C7H6O2S5 (P21): theory against experiment

### Volume
| source | value | notes |
|---|---|---|
| r2SCAN+rVV10 | 12.53 Å³/atom | calculated |
| measured | 13.07 Å³/atom | 293 K, diffraction |